Computed values

| formula | space group | system | functional | remark | magnetic moment per atom [μ_B/atom] | lab value |
|---|---|---|---|---|---|---|
| ReW₄S₉Te | Cm | - | mBEEF | - | 0.06 | - |
| ZnCo₃ | R-3m | (10-10) surface plane, d_slab = 5.1 Å | HSEsol | - | 1.44 | - |
| Fe₂Y₃B₂N₃ | I4/mmm | - | HSE06 | - | 0.35 | - |
| EuHg | Pm-3m | (110) surface, 10.7 Å film | HISS | - | 3.71 | - |
| PtEuGe₃ | I4mm | - | optPBE-vdW | - | 1.35 | saturation moment per atom = 1.3 μB (BaNiSn3-type tetragonal, single crystal, in a saturating field, 1.85 K, magnetisation) |
| FeMnAs | P-62m | (10-10) surface plane, d_slab = 16.1 Å | HISS | - | 2.16 | - |
| NiCo₃SiGe | Pmn2₁ | - | HSE06 | - | 0.63 | - |
| Ni₃Ca | R-3m | - | r²SCAN | doubtful | 0.23 | - |
| Fe₄HfGe₂ | P4₂/mnm | - | HSE06 | - | 1.58 | - |
| RuCuBr₆ | C2/m | sheet, 1-layer slab | r²SCAN+D3(BJ) | doubtful | 0.38 | - |
| NiK₂Cl₅ | I4mm | - | PBEsol | - | 0.12 | - |
| RhHfAs | - | (10-10) film, thickness t ≈ 11 Å (ordered-cell indices), Cr substitution at the outermost Hf sites | HSE06 | - | 0.37 | - |
| TlMnCl3 | Pnma | (010) surface, 7.5 Å film | r²SCAN | - | 1.00 | - |
| Cu₃Ni₃Co | R3m | - | PBEsol | - | 0.47 | - |
| VBiO3 | Pnma | (100) surface, 5.6 Å film | LDA+U | - | 0.38 | - |
| Ga₃Co₄Ge | P4/mmm | - | HSE06 | - | 0.42 | - |